Within PBE+D3(BJ), Hf3ZrS6Se2 in Cm, #8 is found to have a shortest distance from Hf to its first shell of neighbours of 2.535 Å and a longest distance from Hf to its first shell of neighbours of 2.657 Å.

Within AM05, Sb2RuFeO6 in Pmm2, #25 (remark: doubtful: it includes the strain energy of another functional's geometry) is found to have a formation energy of -0.9 eV/atom.

A freestanding sheet of WSeTe (uniaxial strain of +6% parallel to the shortest primitive vector, no Poisson relaxation) was studied in GGA-PBE, where its work function equals 4.8 eV.

Within PBEsol+D3(BJ), InGaSe2 in P3m1 is found to have an electron effective mass of 0.09 m_e.

Within GGA-PBEsol, InGa3As4 in P-43m, #215 (biaxial ε∥ = -1.2%, (001) plane) is found to have a density of 5.469 g/cm³, a mean distance to the nearest neighbour of 2.472 Å, a shortest distance from As to its first shell of neighbours of 2.456 Å, a longest distance from As to its first shell of neighbours of 2.582 Å and a strain normal to the (001) plane of 1.142 %.

Cu2FeGeS4 in Fmm2, #42 ([010]–[001] shear strain: +1.5%) was studied in mBJ, where its magnetic moment equals 0.0 μB/atom.

Within GGA-PBE, TiPtSe4 in P2/m, #10 (remark: doubtful: it includes the strain energy of another functional's geometry) is found to have a formation energy of -0.7 eV/atom.

Within PET-OMat-S+D3(BJ) (machine-learned potential), Mg4Zn3O7 in R3m, #160 (biaxial ε∥ = +0.5%, (0001) plane) is found to have an energy relative to the unstrained cell of 0.497 meV/atom and a mean in-plane stress, positive in tension of 1.685 GPa.

Within GGA-PBE, InGaP2 in R3m, #160 (at the lattice parameters of InGaAs2) is found to have a mean distance to the nearest neighbour of 2.532 Å and a mean distance from the P site to its 4 nearest neighbours of 2.590 Å.

Within GGA-PBE, W2CSi in R-3m is found to have a density of states within about 0.2 eV of the Fermi level of 0.665 states/eV per atom and a mean Fermi velocity of 4.915 10⁵ m/s.

ZrNbN2 in P4/mmm was studied in GGA-PBEsol (remark: without LO-TO splitting), where its highest zone-center phonon equals 535 cm-1.

Within r²SCAN+rVV10, HfSn2SiO8 in Cmm2, #35 (uniaxial [010] strain of -0.75%) is found to have an electron effective mass of 0.34 m_e.

LaScPb in I4/mmm, #139 was studied in PET-OMAD-S (machine-learned potential), where its shear modulus (Hill average) equals 20.30 GPa, its Young's modulus (Hill average) equals 53.67 GPa, its elastic constant C11 equals 100.5 GPa, its elastic constant C12 equals 9.02 GPa, its elastic constant C13 equals 35.79 GPa and its elastic constant C33 equals 91.54 GPa.

Within r²SCAN, BaCaTi2O6 in Amm2, #38 is found to have a lattice constant a of 7.819 Å, a lattice constant b of 5.578 Å, a lattice constant c of 5.617 Å, a density of 5.004 g/cm³, a mean distance to the nearest neighbour of 2.039 Å and a shortest distance from Ba to its first shell of neighbours of 2.754 Å.

Within GGA-PBE, Mg2PbAsBr3 in P4/mmm, #123 is found to have a density of states within about 0.2 eV of the Fermi level of 0.130 states/eV per atom.

NiCuBC in Amm2, #38 was studied in GGA-PBEsol, where its density of states within about 0.2 eV of the Fermi level equals 0.357 states/eV per atom and its mean Fermi velocity equals 3.395 10⁵ m/s.

Si3GeSn2 in Imm2, #44 (uniaxial [001] strain of +0.8%) was studied in SCAN, where its volume equals 25 Å³/atom.

Within PBE+D3(BJ), Hg4Ga4SSe7 in P3m1, #156 is found to have a density of states within about 0.4 eV of the Fermi level of 0.457 states/eV per atom.

TaWS4 in P-6m2, #187 was studied in SCAN, where its density of states within about 0.2 eV of the Fermi level equals 0.377 states/eV per atom.

Within GGA-PBEsol, NaHgAs in P4/nmm, #129 is found to have a lowest optical phonon at the zone centre (negative if imaginary) of -36.17 cm⁻¹.

A sheet of SnGeS2TeSe (+3% uniaxial strain in its plane, at right angles to a shortest lattice vector, other dimensions held) was studied in GGA-PBE, where its energy relative to the unstrained cell equals 6.421 meV/atom and its uniaxial stress, positive in tension equals 1.689 N/m.

Within LDA, InAlS3 in P6_3/mmc, #194 (uniaxial [11-20] strain of +0.5%) is found to have a volume of 20 Å³/atom.

Within GGA-PBEsol, GeSb2SeTe3 in Imm2, #44 (at 3 gigapascals) is found to have a volume of 28 Å³/atom.

Within GGA-PBE, MgCuO2 in R-3m is found to have a formation energy of -1.5 eV/atom.

BaSr2Ru3O9 in P4/mmm (+0.5% biaxial strain in the (100) plane) was studied in GGA-PBEsol (remark: doubtful), where its magnetic moment equals 0.3 μB/atom.

Within GGA-PBEsol, MgCdZnO3 in P3m1, #156 (biaxial ε∥ = -1%, (11-20) plane) is found to have a lowest optical phonon at the zone centre (negative if imaginary) of 105.7 cm⁻¹.

Within GGA-PBEsol, hexagonal-diamond Ge in P63/mmc (+0.5% uniaxial strain along [11-20]) is found to have a theoretical band gap of 0.0 eV.

rhombohedral Ba2BiTaO6 (uniaxial [0001] strain of -1%) was studied in optB88-vdW, where its electron effective mass equals 0.48 m_e.

A freestanding sheet of tin dioxide (SnO2) (uniaxial ΔL/L0 = -1% along the in-plane direction orthogonal to a shortest lattice vector) was studied in HSE, where its ionization potential equals 9.7 eV.

Within PBE0@PBE, a freestanding sheet of BiInSe2Te (+0.5% in-plane biaxial strain) (remark: doubtful) is found to have an ionization potential of 6.4 eV.

As measured, AlH3 (R-3c) has an optical gap of 3.72 eV (powder, UV-vis diffuse reflectance absorption edge). Within GGA-PBEsol, aluminum hydride (AlH3) in R-3c, #167 is found to have a theoretical band gap of 2.4 eV.

sodium orthovanadate (Na3VO4) in I-42m, #121 (biaxial ε∥ = +2.4%, (001) plane) was studied in r²SCAN, where its energy relative to the unstrained cell equals 2.528 meV/atom and its mean in-plane stress, positive in tension equals 1.087 GPa.